Calculated properties

PBEsol+DMFT run on CrRu5 in Cmmm finished: largest persistent d-electron local moment in the paramagnet = 0.588 μ_B, largest instantaneous d-shell magnetic moment = 2.143 μ_B, quasiparticle mass enhancement 1/Z = 1.308
PBEsol run on ZrNiSi3 in Cmmm (remark: without LO-TO splitting) finished: ω_max(Γ) = 512 cm-1
GFN1-xTB (tight binding) run on TiMoS4 in P-6m2, +2% biaxial strain in the (0001) plane, other dimensions held (remark: doubtful: it relaxed to a cell whose proportions differ from the given one's by over 8%) finished: energy difference ΔE with respect to the unstrained lattice = 8.297 meV per atom, average in-plane normal stress (+ tensile, − compressive) = 3.424 GPa
r2SCAN run on Mg3Hg3Se4Te2 in P3m1 finished: unit-cell parameter a = 4.406 Å, lattice parameter c = 21.45 Å, mass density = 5.736 g/cm³, nearest-neighbor distance averaged over all atoms = 2.649 Å, min. Mg–1NN distance = 2.570 Å, largest Mg–ligand distance in the first coordination shell = 2.803 Å
PBEsol run on NaRuBiSbO6 in R3, ε_biax = -1.2% in the (0001) plane finished: magnetic moment = 0.10 μ_B/atom
PET-OMat-S (machine-learned potential) run on Hf9Ta2NbO3 in P-3m1, -0.75% uniaxial strain parallel to [0001] finished: cell volume per atom = 17.5 Å³/atom
mBJ run on Mg2ZnO3 in I4/mmm finished: theoretical bandgap = 4.25 eV
PBEsol run on FePtNiSi3 in Pmm2 (remark: without LO-TO splitting) finished: ω_max(Γ) = 381 cm-1
WC run on wolframite-type NiWO4, +1.5% uniaxial strain parallel to [010] finished: maximum spin magnetic moment on a single atom = 1.566 μ_B [expt.: unstrained NiWO4 (P2/c): ordered moment 2.25 μB (single crystal, for Ni, single-crystal neutron diffraction)]
HSE06 run on NaAuTeSe2 in C2/c finished: theoretical min. direct gap = 1.506 eV, hole effective mass m_h* harmonically averaged over directions = 0.461 m_e
HSEsol run on TlAlPo2 in I4/mcm finished: theoretical bandgap = 0.62 eV
DD-r²SCANH run on C7H6ClNO2 in P-1 finished: theoretical bandgap = 6.45 eV
r²SCAN+rVV10 run on V7Ru in I4/mmm, -1.5% uniaxial strain parallel to [001] finished: cell volume per atom = 13.0 Å³/atom
PET-OMat-S (machine-learned potential) run on Ir7Pd2 in P-62m, lattice parameters set to Ni7Pd2 values finished: bulk elastic modulus = 757 GPa
r2SCAN run on BaHSeBr in P63mc finished: hole effective mass m_h* harmonically averaged over directions = 1.682 m_e, Hill-averaged shear modulus G_H = 4.15 GPa, Young's modulus (Voigt–Reuss–Hill average) = 11.48 GPa, elastic modulus C11 = 26.73 GPa, elastic modulus C12 = 24.66 GPa
PBEsol run on CrPt5P in P4/mmm finished: cell volume per atom = 14.8 Å³/atom
EAM (force field) run on Co2PdPtFe8 in C2/m finished: bulk elastic modulus = 193 GPa
r2SCAN run on YGa in Cmcm, -2% uniaxial strain parallel to [100] finished: unit-cell parameter a = 4.252 Å, b-axis length = 10.89 Å, lattice parameter c = 4.095 Å, mass density = 5.558 g/cm³, nearest-neighbor distance averaged over all atoms = 2.821 Å, min. Ga–1NN distance = 2.607 Å [expt.: YGa (Cmcm): a = 4.302, b = 10.86, c = 4.073 Å (diffraction, on the paper's own axes)]
SevenNet-l3i5 (machine-learned potential) run on Ru2Al3 in I4/mmm, +1.5% uniaxial strain parallel to [100] finished: cell volume per atom = 13.8 Å³/atom
OFR2 run on HfTi2Ga4 in Immm finished: DOS within ~0.2 eV of E_F = 0.477 states/eV per atom
r2SCAN run on ZrSiO4 in Cmmm (remark: without LO-TO splitting) finished: ω_max(Γ) = 856 cm-1 [expt.: ZrSiO4 (zircon, tetragonal, I41/amd): highest zone-centre phonon 1008 cm⁻¹ (Raman spectroscopy)]
GLLB-SC run on CdClI in P21/m finished: theoretical min. direct gap = 4.017 eV
HSE06@PBE run on InGa3P2As2 in Cm finished: theoretical min. direct gap = 1.431 eV
PBEsol run on CaMg2AgSi in I4mm, lattice parameters set to BaMg2AgSi values finished: DOS within ~0.2 eV of E_F = 0.428 states/eV per atom
CAM-B3LYP run on CsAgO in I4/mmm, lattice parameters set to CsAuO values finished: theoretical bandgap = 5.65 eV
r²SCAN+D3(BJ)-ATM run on C2Cl4N3P in Cmcm, at 6 GPa finished: theoretical min. direct gap = 3.616 eV
PET-MAD-S 1.6 (machine-learned potential) run on B2 IrGa finished: enthalpy of formation = -0.44 eV atom⁻¹ [expt.: formation enthalpy -0.4488 eV/atom (298 K, direct synthesis calorimetry)]
PET-OMAD-S (machine-learned potential) run on Cu2SiP2 in I-42d finished: Hill-averaged shear modulus G_H = 35.63 GPa, Young's modulus (Voigt–Reuss–Hill average) = 96.73 GPa, elastic modulus C11 = 196.2 GPa, elastic modulus C12 = 56.85 GPa, elastic modulus C13 = 88.04 GPa, elastic modulus C33 = 159.7 GPa
rMS-RPBEl run on FeAu8 in I4/mmm (remark: doubtful: it includes the strain energy of another functional's geometry) finished: enthalpy of formation = 0.02 eV atom⁻¹
HSE06 run on Pb5Mg2Se2Te5 in R3m, ε_biax = +0.5% in the (0001) plane finished: (0001) out-of-plane strain = -0.478 %
MS-B86bl run on Ni4B in R-3m finished: maximum spin magnetic moment on a single atom = 0.620 μ_B
PBEsol run on trigonal BaSi2 in P-3m1, -1.6% uniaxial strain along [11-20] finished: DOS within ~0.2 eV of E_F = 0.355 states/eV per atom, average electron speed at the Fermi level = 6.015 10⁵ m/s, energy difference ΔE with respect to the unstrained lattice = 1.911 meV per atom, axial stress under uniaxial loading (tensile positive) = -1.520 GPa